Computed values

| formula | symmetry | case | lab value | functional | remark | result |
|---|---|---|---|---|---|---|
| MoPt2-type VPt2 | Immm | (001) surface, 16.8 Å film | - | MEAM (force field) | - | surface formation energy 2.9 J m-2 |
| AlBN2(11-20) | P3m1, #156 | 5.7 Å thin film | - | PBEsol | - | mean nearest-neighbour (NN) spacing 1.548 Å; slab thickness d between the centres of the outermost atoms 4.666 Å; minimum nearest-neighbour distance 1.448 Å |
| antimony sulfide (Sb2S3) | C2/m, #12 | 2D form, 1 ML | - | revPBE+D3(BJ) | - | electron affinity (EA) 4.9 eV |
| calcium telluride (CaTe) | - | slab model of the (110) surface, with a thickness of about 9 Å | - | HSE06 | - | ionisation energy 4.9 eV |
| Zr2Sn2GeC3 | Cmm2, #35 | - | - | PBE | - | calculated density 5.668 g/cm^3; mean nearest-neighbour (NN) spacing 2.265 Å; a-axis lattice constant 7.718 Å; cell length b 7.724 Å; unit cell dimension c 5.195 Å; average nearest-neighbor distance around Sn (CN = 4) 2.367 Å |
| SnSi3 | R3m | (11-20) surface, 10.2 Å film, hydrogen-capped | - | LDA | - | computed band gap E_g 0.9 eV |
| ilmenite-type zinc metagermanate(11-20) | R-3, #148 | 10.0 Å thin film | - | r2SCAN | doubtful: the cells may differ in a second way, such as a distortion that only some of them made, so their differences needn't come from the stated change | electron affinity (EA) 5.1 eV |
| Mg6TeSeO12 | R-3 | - | - | PBEsol | - | direction-averaged optical dielectric constant 3.409; mean long-wavelength refractive index 1.846; Δn (n_e − n_o) -0.011 |
| BiSb3(11-20) | R3m, #160 | 8.7 Å thin film | - | PBEsol | - | electron affinity (EA) 4.2 eV |
| baddeleyite titania(010) | - | 4.9 Å thin film | TiO2 (phase not stated): electron affinity 3.9 eV | RPBE | - | electron affinity (EA) 3.4 eV |
| YLuN2 | P4/mmm, #123 | - | - | PET-MAD-S 1.6 (machine-learned potential) | - | θ_D from the mean sound velocity 537.5 K |
| MoSi4C5 | R3m, #160 | N_C defect (site 1 of 5), x_N = 20% | - | PBE | doubtful: the average over energy may be far from the value at the Fermi level itself, and can even change the other way | density of electronic states g(E) within roughly 0.4 eV on either side of the Fermi level 0.190 states/eV per atom |
| TiMoSi4(110) | F222, #22 | 6.1 Å thin film | - | LDA | - | density of electronic states g(E) within roughly 0.2 eV on either side of the Fermi level 0.600 states/eV per atom |
| α-germanium monoselenide | - | 2D form, 2 monolayers | GeSe (Pnma): electron affinity 4.27 eV (ionisation energy less the band gap) | HSE06 | - | electron affinity (EA) 3.4 eV |
| carbon (C) | R-3m, #166 | 2D form, 2 monolayers | - | rev-vdW-DF2 | - | cleaving energy 0.4 J m-2 |
| Si2GeO6 | C222 | - | - | LDA | - | formation enthalpy -2.6 eV atom⁻¹ |
| ordered AlP0.5As0.5 | Pmn21, #31 | - | - | PBEsol | doubtful | CBM effective mass 0.31 m0 |
| scandia (Sc2O3) | P-3m1, #164 | (0001) surface, 5.6 Å thin film | - | WC | doubtful: it includes the strain energy of another functional's geometry | surface formation energy 0.6 J m-2 |
| ordered Hf0.75Zr0.25O2 | P1, #1 | - | - | MACE-MPA-0 (machine-learned potential) | - | Hill-averaged shear modulus G_H 100.4 GPa; Hill Young's modulus E_H 258.6 GPa; Γ-point frequency of the computational cell's topmost phonon branch 693.6 cm⁻¹; alloy formation enthalpy from the Pca21 parent compounds HfO2 and ZrO2 1.616 meV per atom; Poisson's ratio (Voigt–Reuss–Hill average) 0.287; aggregate compressional wave velocity V_P 6.060 km s⁻¹ |
| lithium cuprate (Li2CuO2) | C2/m, #12 | Ag_Cu defect, 1 of 5 replaced | - | PBEsol | doubtful | density of electronic states g(E) within roughly 0.4 eV on either side of the Fermi level 0.430 states/eV per atom |
| In6P2As3Sb | Cm, #8 | - | - | HSE06 | - | computed band gap E_g 0.5 eV |
| Cd3Hg2S3Se2 | R3m | (11-20) surface, 6.4 Å film | - | r2SCAN+D3(BJ)-ATM | - | ionisation energy 5.8 eV |
| D03 triiron silicide(110) | - | 7.8 Å thin film | - | PBEsol | - | surface formation energy 2.6 J m-2 |
| AgCuAl2 | - | slab model of the (110) surface, with a thickness of about 8 Å | - | PBEsol | - | density of electronic states g(E) within roughly 0.2 eV on either side of the Fermi level 0.372 states/eV per atom |
| Ca3La | Pm-3m | - | - | PBE | - | ħω_p (directional average) 2.664 eV; mean ρ_0 × λ over crystal directions 15.02 10⁻¹⁶ Ω m²; enthalpy of mixing ΔH_mix with respect to pure Fm-3m calcium and Fm-3m lanthanum 102.1 meV per atom |
| Li4NCl | R-3m | (11-20) surface, 5.4 Å film | - | PET-MAD-S 1.6 (machine-learned potential) | - | surface formation energy 0.5 J m-2 |
| omega-zirconium | P6/mmm, #191 | - | Zr (Im-3m): volume 23.72 Å³/atom (diffraction) | SevenNet-0 (machine-learned potential) | - | volume 23 Å³ per atom |
| HfSSe | - | 2D form | - | PBEsol | - | m_h* (harmonic average over directions) 0.170 m0 |
| NiFe | P-6m2, #187 | Vac_Fe^0 defect, 36-atom simulation cell | - | rSCAN | - | density of electronic states g(E) within roughly 0.4 eV on either side of the Fermi level 0.827 states/eV per atom; near-E_F spin polarization -67.23 %; net spin magnetic moment per cell 58.28 μ_B; max. atomic spin moment m_s 2.834 μ_B |
| ordered YSc0.5Al0.5N2 | R3m, #160 | - | - | PBE | - | a-axis lattice constant 3.281 Å; unit cell dimension c 31.82 Å; calculated density 5.136 g/cm^3; mean nearest-neighbour (NN) spacing 2.290 Å; minimum nearest-neighbour distance 2.194 Å |
| fergusonite yttrium tantalate | C2/c, #15 | Ti_Y defect, x_Ti = 12.5% | - | PBE | - | a-axis lattice constant 6.975 Å; cell length b 11.02 Å; unit cell dimension c 5.066 Å; average distance from the dopant site to its 8 nearest neighbors 2.279 Å; relative change in mean atomic volume -1.724 % |
| BaMgSi | P4/nmm, #129 | - | - | r2SCAN+rVV10 | - | density of electronic states g(E) within roughly 0.2 eV on either side of the Fermi level 0.097 states/eV per atom |